Calculated properties

Task: estimate the DFT-PBE result for Cs6OCl4 (space group R-3c) (-2% biaxial strain in the (0001) plane).
Answer: unit-cell parameter a 13.28 Å, cell parameter along the c axis 17.11 Å, theoretical density 3.639 g/cm3, average nearest-neighbor distance 3.101 Å, shortest Cs–neighbor distance in the first coordination shell 2.863 Å and maximum first-shell bond length around cesium 2.863 Å
Measurements on unstrained Cs6OCl4 (R-3c) find a = 13.247, c = 16.58 Å (diffraction).

Task: estimate the vdW-DF-C09 result for AlBNAs (space group P-6m2).
Answer: lowest q = 0 optical phonon frequency ν_opt (minus sign if imaginary) -159.6 cm⁻¹

Q: What does PBEsol+D3(BJ) give for rock-salt GaN (space group Fm-3m) (remark: doubtful: it includes the strain energy of another functional's geometry)?
A: The relative total energy (P63mc phase taken as zero) is 36.71 meV per atom.

Task: estimate the DFT-PBE result for Cs5SrCaP3 (space group I-4m2).
Answer: theoretical density 3.747 g/cm3, average nearest-neighbor distance 3.467 Å, unit-cell parameter a 5.494 Å, cell parameter along the c axis 25.99 Å and avg. 1NN shell distance (Cs site) 3.825 Å

Task: estimate the Tersoff (force field) result for zinc-blende GaAs (-2% biaxial strain in the (110) plane) (remark: without LO-TO splitting).
Answer: highest-frequency Γ mode without LO–TO splitting 361 cm⁻¹
Experiment gives unstrained GaAs (F-43m) a highest zone-centre phonon of 269.1 cm⁻¹ (polycrystal, 295 K, micro-Raman).

Q: What does RPBE give for Pb2ZrHfO6 (space group R3m)?
A: The electron band mass is 0.36 m₀.

Q: What does r²SCAN+rVV10 give for Ba2ZrPbO6 (space group Fm-3m) (-3% biaxial strain in the (001) plane, other dimensions held) (remark: doubtful)?
A: The electron band mass is 0.37 m₀.

Task: estimate the PET-MAD-S 1.6 (machine-learned potential) result for TaVO5 (space group I4mm) (at 4 GPa).
Answer: cell volume per atom 16.4 Å³ per atom
Measurements on TaVO5 (Pnma) at ambient pressure find a volume of 16.19 Å³/atom (diffraction).

Q: What does PBE0+D4 give for Mg3Zn2O5 (space group R-3m) (-3% uniaxial strain along [1-100])?
A: The calculated E_gap is 4.96 eV.

Task: estimate the DFT-PBEsol result for RuCoNi (space group P2_1/m) (+1.5% biaxial strain in the (100) plane, other dimensions held).
Answer: average nearest-neighbor distance 2.503 Å, shortest Co–neighbor distance in the first coordination shell 2.502 Å and maximum first-shell bond length around cobalt 2.594 Å

Q: What does PET-OMat-S+D3(BJ) (machine-learned potential) give for Sn2Hf2S7Se (space group P3m1) (remark: without LO-TO splitting)?
A: The highest-frequency Γ mode without LO–TO splitting is 356 cm⁻¹.

Q: What does DFT (r2SCAN) give for Li3N (space group P6/mmm)?
A: The cell volume per atom is 11.1 Å³ per atom.
Measurements on Li3N (P6/mmm) find a volume of 11.36 Å³/atom (diffraction).